First-principles data

Crystal	Space group	System	Theory	Result	measured
WSSe	P6̄m2	-	PBE+D3(BJ)	lattice parameter a 3.215 Å; c-axis length 12.47 Å	-
LiAlO2	P41212	Ga substituting for Al, 1 in 8	GGA-PBEsol	lattice parameter a 5.188 Å; c-axis length 6.272 Å; average distance from the dopant site to its 4 nearest neighbors 1.843 Å; change in cell volume per atom 0.881 %	-
tellurantimony (Sb₂Te₃)	-	As(Te) (6-fold site), 1/21 substitution	PBE+D3(BJ)	lattice parameter a 4.245 Å; c-axis length 30.00 Å; average distance from the dopant site to its 6 nearest neighbors 2.958 Å; change in cell volume per atom -1.835 %	-
NbMoCN	P3m1	-	GGA-PBE	lattice parameter a 2.932 Å; c-axis length 5.781 Å	-
cubic Ag₂O	-	F(O), 1/8 substitution	GGA-PBE	lattice parameter a 4.863 Å; average distance from the dopant site to its 4 nearest neighbors 2.259 Å; change in cell volume per atom 3.280 %	-
Sn₂Si₅	R3m	-	r²SCAN	lattice parameter a 4.077 Å; c-axis length 70.20 Å	-
Mg₄SiGe	R3̄m	-	GGA-PBEsol	lattice parameter a 4.486 Å; c-axis length 21.95 Å; density ρ 2.578 g/cc; mean nearest-neighbour distance 2.741 Å; minimum nearest-neighbour distance 2.737 Å	-
Hf₂TiSe₄Te₂	P3m1	-	r2SCAN+D3(BJ)	lattice parameter a 3.752 Å; c-axis length 19.11 Å	-
Fe₃Ni₂	C2/m	-	GGA-PBE	lattice parameter a 11.68 Å; b-axis lattice constant 4.034 Å; c-axis length 2.464 Å; density ρ 8.252 g/cc; mean nearest-neighbour distance 2.437 Å; β angle of the conventional unit cell 98.97 degrees	-
GeSi₃C₃Sn	Cm	P(Si) (next to 4 C), 8.33% P doping	GGA-PBEsol	lattice parameter a 12.69 Å; b-axis lattice constant 3.396 Å; c-axis length 5.963 Å; average distance from the dopant site to its 4 nearest neighbors 2.256 Å; change in cell volume per atom 1.459 %	-
WMoS₃Te	P3m1	-	PBE+D3(BJ)	lattice parameter a 3.227 Å; c-axis length 12.50 Å	-
In₂PO₅	P1̄	-	GGA-PBE	lattice parameter a 5.330 Å; b-axis lattice constant 6.456 Å; c-axis length 6.972 Å	a = 5.22, b = 6.322, c = 6.789 Å (crystal structure determination, on the paper's own axes)
NiAgIn4	I422	-	GGA-PBEsol	lattice parameter a 6.657 Å; c-axis length 5.358 Å; density ρ 8.754 g/cc; mean nearest-neighbour distance 2.784 Å; minimum nearest-neighbour distance 2.679 Å	-
HfZr₅N₆	P1̄	Sc(Zr) (site 2 of 3), 1/10 substitution	GGA-PBEsol	lattice parameter a 3.207 Å; b-axis lattice constant 5.553 Å; c-axis length 8.489 Å; average distance from the dopant site to its 6 nearest neighbors 2.262 Å; change in cell volume per atom -0.469 %	-
Sb₆STe₈	C2/m	-	PBE+D3(BJ)	lattice parameter a 21.94 Å; b-axis lattice constant 4.224 Å; c-axis length 10.18 Å; density ρ 6.462 g/cc; mean nearest-neighbour distance 2.986 Å; β angle of the conventional unit cell 103.8 degrees	-
GeSiO₄	P4̄2₁m	Al(Ge), 1/4 substitution	GGA-PBEsol	lattice parameter a 4.297 Å; c-axis length 5.571 Å; average distance from the dopant site to its 6 nearest neighbors 1.883 Å; change in cell volume per atom -0.508 %	-
InGa₃Te₄	P3m1	Cl(Te) (site 4 of 4), 6.25% Cl doping, +2% biaxial strain in the (0001) plane	PBE+D3(BJ)	lattice parameter a 4.216 Å; c-axis length 16.42 Å; average distance from the dopant site to its 3 nearest neighbors 2.666 Å; change in cell volume per atom -0.436 %	-
B₄N₃As	P3m1	-	GGA-PBEsol	lattice parameter a 2.701 Å; c-axis length 9.439 Å	-
WMoTe₄	P6̄m2	-	rev-vdW-DF2	lattice parameter a 3.535 Å; c-axis length 14.08 Å	-
Ga₄P₃As	P4̄m2	-	DFT-LDA	lattice parameter a 3.855 Å; c-axis length 10.88 Å	-
B2 NiAl	Pm-3m	In substituting for Al, 1 in 16	GGA-PBE	lattice parameter a 2.912 Å; average distance from the dopant site to its 8 nearest neighbors 2.607 Å; change in cell volume per atom 1.955 %	-
Ca₆SnGeO₂	Fm3̄m	P(Ge), 1/4 substitution	GGA-PBEsol	lattice parameter a 9.430 Å; average distance from the dopant site to its 12 nearest neighbors 3.349 Å; change in cell volume per atom -0.422 %	-
La₃YO₆	P3m1	-	GGA-PBE	lattice parameter a 3.882 Å; c-axis length 12.23 Å	-
Ge₇Si	Pmn2₁	-	r²SCAN	lattice parameter a 3.974 Å; b-axis lattice constant 13.11 Å; c-axis length 6.882 Å	-
PtNiSi₂	P4mm	-	r²SCAN	lattice parameter a 3.289 Å; c-axis length 4.832 Å	-
ZrTi₂N₃	P3̄m1	Sn(Ti), 1/8 substitution	GGA-PBE	lattice parameter a 3.130 Å; c-axis length 7.617 Å; average distance from the dopant site to its 6 nearest neighbors 2.198 Å; change in cell volume per atom 3.067 %	-
TlAlF₄	I4/mcm	-	GGA-PBEsol	lattice parameter a 5.068 Å	a = 5.142, c = 12.807 Å (diffraction)
LaSbTe	P4/nmm	Bi(Sb), 1/8 substitution	GGA-PBE	lattice parameter a 4.434 Å; c-axis length 9.680 Å; average distance from the dopant site to its 8 nearest neighbors 3.339 Å; change in cell volume per atom 0.610 %	-
GaAlNAs	P3m1	-	GGA-PBE	lattice parameter a 3.559 Å; c-axis length 6.048 Å	-
hexagonal FeGe	-	-	GGA-PBEsol	lattice parameter a 4.914 Å; c-axis length 3.988 Å; density ρ 7.674 g/cc; mean nearest-neighbour distance 2.449 Å; minimum nearest-neighbour distance 2.447 Å	a = 4.993, c = 4.053 Å (B35 (CoSn-type) kagome, single crystal, 270 K, synchrotron single-crystal XRD)
pyrite-type CdS₂	Pa3̄	-	r²SCAN	lattice parameter a 6.349 Å	a = 6.303 Å (powder)
Co₂NiSi₆	P3̄m1	As(Si) (next to 1 Co and 3 Ni), 16.7% As doping	r²SCAN	lattice parameter a 3.795 Å; c-axis length 9.487 Å; average distance from the dopant site to its 4 nearest neighbors 2.366 Å; change in cell volume per atom 4.347 %	-